DFT results

formula  space group  system  experimental value  method  remark  result
ordered Mg0.75Cd0.25O  Cmmm, #65  -  -  DFT-LDA  -  mean electronic dielectric constant ε∞ 3.821; long-wavelength refractive index n∞ averaged over polarisation directions 1.955
BaMgCu  P4/nmm, #129  -  -  GGA-PBEsol  -  K0 19 GPa
Mg2ZnN2  C2/m, #12  -  -  SevenNet-l3i5 (machine-learned potential)  -  lowest ω_opt(Γ) (< 0 if imaginary) 96.37 cm⁻¹
SrAgZnSi2  I-4m2, #119  -  -  OFR2  -  formation enthalpy -0.3 eV/atom
cadmium gallium selenide  P-42m, #111  -  CdGa2Se4 (I-4): volume = 25.28 Å³/atom (diffraction)  r2SCAN meta-GGA  -  V/N 26 Å³ per atom
pyrochlore Lu2V2O7  Fd-3m, #227  pressure: 6 GPa  Lu2V2O7 (pyrochlore, Fd-3m) at ambient pressure: saturation moment per atom = 0.169 μB (4.2 K)  r2SCAN-L  -  net magnetization 0.2 μB per atom
TaVN2  Pmma  -  -  GGA-PBEsol  -  θD^el 691.8 K
CaBi2HfO6  R3, #146  -1.2% isotropic strain within the (0001) plane  -  r2SCAN meta-GGA  without LO-TO splitting  top zone-centre optical mode 667 cm⁻¹